LiNbO3-type MnSnO3, transition: Néel
functional: r2SCAN fit to orders
molecular-field Néel point (fit to ordered spin states): 117 K
θ_CW (fit to energies of magnetic configurations): -144 K
spin-wave bandwidth from exchange constants fitted to magnetic orderings: 12 meV
magnon velocity from energy mapping: 4.3 km/s
lab value: MnSnO3 (corundum, R-3c): Curie-Weiss temperature = -190 K (powder, high-pressure phase, fit above 50 K)

NiO [Fm-3m], transition: Néel
functional: r2SCAN+U fit to orders
molecular-field Néel point (fit to ordered spin states): 456 K
θ_CW (fit to energies of magnetic configurations): -412 K
spin-wave bandwidth from exchange constants fitted to magnetic orderings: 123 meV
magnon velocity from energy mapping: 42.0 km/s
lab value: Curie-Weiss temperature = -1310 K, highest magnon energy = 117 meV (roughly, at 78 K, by inelastic neutron scattering, on a crystal with four domains)

SrBiFeTiO6 [Pc], transition: Néel
functional: r2SCAN+U fit to orders
molecular-field Néel point (fit to ordered spin states): 600 K
θ_CW (fit to energies of magnetic configurations): -661 K
spin-wave bandwidth from exchange constants fitted to magnetic orderings: 61 meV
magnon velocity from energy mapping: 25.7 km/s